{"compound": "Hf₂GeSiO₈", "space_group": "I4̄", "system": "neutral vacancy on the Hf sublattice (V_Hf) (site 2 of 2), 24-atom cell, from the pure elements", "method": "PW91", "remark": "doubtful: it includes the strain energy of another functional's geometry", "energy of formation [eV]": 16.5}
{"compound": "S", "space_group": "P3221", "method": "PET-OMat-S+D3(BJ) (machine-learned potential)", "isotropic shear modulus μ (Hill approximation) [GPa]": 11.00, "isotropic Young's modulus in the Voigt–Reuss–Hill (VRH) scheme [GPa]": 26.59, "Poisson's ratio (Hill)": 0.208, "expt.": "S (Fddd): Young's modulus 19.5 GPa; S (amorphous, glassy): Poisson's ratio 0.379 (273 K); S (orthorhombic, Fddd): shear modulus 5.3 GPa (single crystal, 298 K, isotropic average)"}
{"compound": "Mo₂Re₂SeS₇", "system": "two-dimensional (2D) nanosheet", "method": "PET-MAD-S 1.6 (machine-learned potential)", "heat of formation [eV per atom]": -0.7}
{"compound": "ZrSnS₄", "space_group": "P2/m", "method": "optB88-vdW", "average volume per atom [Å^3/atom]": 23}
{"compound": "Cu2InAl3", "space_group": "Fmm2", "method": "PBE+rVV10L", "calculated energy band gap [eV]": 0.0}
{"compound": "Fe₂Co", "space_group": "Fmmm", "method": "PBEsol", "heat of formation [eV per atom]": 0.0}
{"compound": "Bi2O2Se", "space_group": "I4/mmm", "method": "PBEsol", "heat of formation [eV per atom]": -1.0, "expt.": "formation enthalpy -437.7 kJ/mol, or -0.9072 eV/atom (298 K, temperature dependence of measured decomposition pressure)"}
{"compound": "RuIr", "space_group": "R3̄m", "system": "substitutional Ag on the Ru site (Ag_Ru), 1 in 16", "method": "PBEsol", "lattice constant a [Å]": 2.687, "c [Å]": 13.21, "average nearest-neighbor distance at the 12-coordinate dopant site [Å]": 2.737, "relative variation of the volume per atom [%]": 0.641}
{"compound": "Sb₂Ge₃O₉", "space_group": "P6₃/m", "system": "two-dimensional (2D) nanosheet, 1 layer", "method": "r²SCAN+D3(BJ)", "average electron effective mass [m₀]": 5.47}
{"compound": "beta-FeB", "method": "rev-vdW-DF2", "N(E) within ~0.2 eV of E_F [states/eV per atom]": 0.807, "spin polarization P close to the Fermi level [%]": -77.42, "largest single-site spin moment (m_max) [Bohr magnetons]": 1.160, "expt.": "ordered moment 1.1 μB (for Fe, 4 K, magnetisation)"}
{"compound": "SiGe₅N₈", "space_group": "Pm", "system": "neutral vacancy on the N sublattice (V_N) (site 1 of 8), 28-atom cell", "method": "PBE+D3(BJ)", "largest single-site spin moment (m_max) [Bohr magnetons]": 0.319}
{"compound": "AlAg", "space_group": "P4/mmm", "method": "EAM (force field)", "K_0 [GPa]": 105}
{"compound": "FeB-type TiSi", "space_group": "Pnma", "system": "(100) surface, 9.7 Å film", "method": "PBEsol", "average distance from each atom to its closest neighbor [Å]": 2.445, "geometric slab thickness excluding atomic radii [Å]": 8.091, "shortest nearest-neighbor distance [Å]": 2.371}
{"compound": "theta-Al₂O₃ (100)", "space_group": "C2/m", "system": "5.8 Å film", "method": "LDA", "EA [eV]": 3.2, "expt.": "Al2O3 (amorphous): electron affinity 3 eV"}
{"compound": "TiSnS₄", "space_group": "C2/m", "method": "PBE+D3(BJ)", "average layer-to-layer distance [Å]": 5.552}
{"compound": "2H-SnS2", "space_group": "P-3m1", "system": "sheet, 5 layers", "method": "PBE0@PBE", "calculated lowest direct band-gap energy E_dir [eV]": 3.154, "expt.": "bulk SnS2 (CdI2 type (C6), P-3m1): smallest direct gap 2.88 eV (direct transition, optical absorption)"}